anticotunnite Cs2S: calculated and measured properties

Density: calculated: PBEsol 4.258 g/cm³; r²SCAN 4.05 g/cm³; r²SCAN+U+rVV10 4.23 g/cm³; HSE06 3.994 g/cm³; PBE 3.9 g/cm³; r²SCAN+rVV10 4.23 g/cm³ | measured: 4.15 g/cm³ (pycnometric)
Volume: calculated: PBE 42.3 Å³/atom; PBEsol 38.53 Å³/atom; r²SCAN+rVV10 38.98 Å³/atom; r²SCAN 40.7 Å³/atom; r²SCAN+U+rVV10 38.98 Å³/atom; PET-OMat-S (machine-learned potential) 42.4 Å³/atom; HSE06 41.29 Å³/atom; PET-OMAD-S (machine-learned potential) 38.32 Å³/atom | measured: 39.93 Å³/atom (diffraction)
Bulk modulus: calculated: r²SCAN+U+rVV10 17 GPa; r²SCAN+rVV10 17.1 GPa | measured: 6.7 GPa
Formation energy: calculated: r²SCAN+rVV10 -1.279 eV/atom; r²SCAN+U+rVV10 -1.279 eV/atom; PBE -1.004 eV/atom; r²SCAN -1.224 eV/atom | measured: -360 kJ/mol, or -1.24 eV/atom (formation enthalpy, 298 K); -359.8 kJ/mol, or -1.243 eV/atom (formation enthalpy, single crystal, 298 K)
Cohesive energy: calculated: r²SCAN 2.66 eV/atom; PBE 2.5 eV/atom; r²SCAN+rVV10 2.82 eV/atom | measured: 2.74 eV per atom (heats of formation); 188.6 kcal/mol, or 2.726 eV per atom (experimental atomization energy per formula unit)